Simulation summary

CaZn2P2 [P-3m1], on the r2SCAN structure by G0W0@r2SCAN -> calculated minimum direct band gap 2.04 eV
trigonal As2 Mn2 Sr1 [P-3m1, No. 164] by r2SCANh -> calculated minimum direct band gap 2.01 eV
monoclinic Ba2 O15 P5 Rb1 [Pc, No. 7], based on the r2SCAN crystal structure by B3LYP -> calculated minimum direct band gap 7.46 eV
NaIn(TeO3)2 [Pbca] by r2SCAN0 -> calculated minimum direct band gap 5.47 eV
BaMnO3 [P63mc] by r2SCANh -> calculated minimum direct band gap 3.68 eV
monoclinic Ga4 Se7 Sn1 [Pc, No. 7], based on the r²SCAN-rVV10 crystal structure by r2SCANh -> calculated minimum direct band gap 2.79 eV [expt.: band gap 2.55 eV]
tetragonal Na1 O10 Te4 Y1 [P4_2/nbc, No. 133], based on the r2SCAN crystal structure by B3LYP -> calculated minimum direct band gap 4.92 eV
orthorhombic Ba2 Bi1 In1 Se5 [Cmc2_1, No. 36] by r2SCAN0 -> calculated minimum direct band gap 3.07 eV
Ba4Ga4SnSe12 [P-421c], on the r2SCAN+rVV10 structure by hybrid DFT (HSE06) -> calculated minimum direct band gap 2.43 eV [expt.: band gap 2.16 eV (tetragonal)]
manganosite (MnO), geometry: r2SCAN+U by LC-ωPBE -> calculated minimum direct band gap 9.01 eV
1T-SnS2, based on the r²SCAN-rVV10 crystal structure by hybrid DFT (HSE06) -> calculated minimum direct band gap 2.74 eV [expt.: smallest direct gap 2.88 eV (CdI2 type (C6), direct transition, optical absorption)]
bixbyite Sc2O3, based on the r2SCAN crystal structure by r2SCANh -> calculated minimum direct band gap 5.38 eV [expt.: band gap 6.3 eV (bixbyite)]
hexagonal Ba4 Cl2 Ge3 S9 [P6_3, No. 173] by HSEsol -> calculated minimum direct band gap 3.84 eV [expt.: band gap 2.91 eV (hexagonal)]
antifluorite Mg2Ge [Fm-3m, No. 225] by DFT (PBE) -> calculated minimum direct band gap 0.96 eV [expt.: smallest direct gap 1.64 eV]
seligmannite (PbCuAsS3) by HSE06, corrected for spin-orbit coupling -> calculated minimum direct band gap 1.34 eV [expt.: band gap 1.33 eV (295 K)]
stannite-type Cu2CoSnS4, based on the r2SCAN crystal structure by mTASK -> calculated minimum direct band gap 1.12 eV